TaWMo (100) (I4mm), t_film = 7.9 Å; PBEsol; work function φ: 4.14 eV
CSi3 (11-20) (R3m), t_film = 6.6 Å; PBE; computed electronic band gap: 0.00 eV
Ag6AsPO8 (P23); PBEsol; mixing enthalpy with respect to P-43n Ag3PO4 and P-43n Ag3AsO4: 2.556 meV per atom
CoNiSi4 (R-3m); PBEsol; a-axis length: 3.771 Å; lattice parameter c: 18.48 Å; volumetric mass density: 5.032 g/cm³; mean nearest-neighbour (NN) spacing: 2.291 Å; shortest interatomic distance: 2.275 Å
HfZr2N3 (Immm), C-for-N substitution (site 1 of 2), 6.67% C doping; PBE (remark: doubtful: the k-mesh, or the interpolation on it, may be too coarse); DOS near E_F (about ±0.4 eV): 0.323 states/eV per atom
ordered Ge0.5Si0.5O2 (C2221); HSE06@PBE; computed electronic band gap: 6.32 eV
epsilon-Ti2N (P42/mnm); PBE; ΔE_f: -1.34 eV/atom; vs measured: formation enthalpy -397.4 kJ/mol (handbook value quoted as experimental)
behierite (BTaO4), (110) face, t_film = 13.2 Å; HSE06@PBE; ionisation energy: 9.27 eV
ordered Zr0.5Ti0.5O2 (100) (Pmma), t_film = 3.9 Å; PBEsol; specific surface energy: 0.71 J m-2
TaSTe (I-4m2), (001) surface, 5.2 Å film; PBEsol; DOS near E_F (about ±0.2 eV): 0.474 states/eV per atom
ScCoTe (110) (F-43m), t_film = 8.4 Å; RPBE; ionisation energy: 3.40 eV
PtNiCuAl2 (11-20) (P3m1), t_film = 8.1 Å; SevenNet-0 (machine-learned potential); specific surface energy: 1.28 J m-2
PtSn4 (Ccce), (110) surface, 8.4 Å film; PBEsol; DOS near E_F (about ±0.2 eV): 0.465 states/eV per atom
3R-MoSSe (R3m), sheet, 3 layers; optB86b-vdW (remark: doubtful); ionisation energy: 6.00 eV
RbAu4In2 (101) (I4/mcm), t_film = 6.0 Å; PBEsol; mean nearest-neighbour (NN) spacing: 2.817 Å; geometric slab thickness excluding atomic radii: 5.085 Å; shortest interatomic distance: 2.697 Å
TiVO4 (100) (I-4m2), t_film = 7.5 Å; PBE; work function φ: 4.70 eV
YInAl2N4 (11-20) (R3m), t_film = 7.8 Å; HSE06; computed E_g^dir: 1.751 eV
Cd2PI (P3m1); PBEsol; ΔE_f: -0.25 eV/atom
PtPdGeSi (010) (Pmc21), t_film = 12.2 Å; vdW-DF-C09; computed electronic band gap: 0.00 eV
ordered Ga0.25Al0.75As (11-20) (P-3m1), t_film = 5.6 Å; r²SCAN (remark: doubtful: the gap is so narrow that the bands may be crossed or inverted); computed E_g^dir: 0.224 eV; vs measured: bulk Ga0.25Al0.75As (alloy, F-43m): smallest direct gap 2.42 eV (300 K, Schottky barrier photoresponse)
Ac (110) (Fm-3m), t_film = 5.9 Å; r²SCAN; work function φ: 2.61 eV
zinc-blende GaN (110), t_film = 9.7 Å; PBE+D3(BJ) (remark: doubtful: it includes the strain energy of another functional's geometry); specific surface energy: 2.06 J m-2
rhombohedral WS2, free-standing 2D crystal, layer number N = 1; PBE+D3(BJ); CBM depth below vacuum: 3.76 eV
A15 Mo3Si (Pm-3n), neutral Si vacancy, 32-site supercell; LDA; DOS near E_F (about ±0.4 eV): 0.471 states/eV per atom